Computed values

orthorhombic Fe1 La4 S10 Sb2 [Pbcm], geometry optimized with r2SCAN by r2SCAN0 -> calculated band gap E_g 2.9 eV [experiment: Fe1 La4 S10 Sb2 (phase not stated): optical gap = 1.0 eV]
monoclinic chromous sulfide by BLYP -> V/N 18 Å³/atom [experiment: CrS (P63/mmc): volume = 14.81 Å³/atom (diffraction)]
tetragonal In1 P1 S4 [I-4] by revPBE+D3 -> V/N 23 Å³/atom [experiment: volume = 23.87 Å³/atom (diffraction)]
orthorhombic Re3B (rhenium boride) [Cmcm] by HSE06 hybrid DFT -> a-axis length 2.885 Å, cell length b 9.315 Å, lattice constant c 7.252 Å [experiment: a = 2.89, b = 9.313, c = 7.258 Å (diffraction, on the paper's own axes)]
VMoO5 [P4/n] by r2SCAN meta-GGA -> formation energy -2.3 eV per atom
rhombohedral Bi [R-3m] by r2SCANh -> a-axis length 4.506 Å, lattice constant c 12.517 Å [experiment: a = 4.546, c = 11.86 Å (hex)]
orthorhombic Ba2HgS5 (barium mercury sulfide) [Pnma] by r2SCAN+rVV10 -> V/N 27 Å³/atom [experiment: volume = 27.67 Å³/atom (293 K, diffraction)]
rock-salt tantalum(IV) carbide by HSE06 hybrid DFT -> C33 801 GPa, C44 202 GPa, C66 202 GPa [experiment: C44 = 153 GPa (B1, single crystal, ultrasonics)]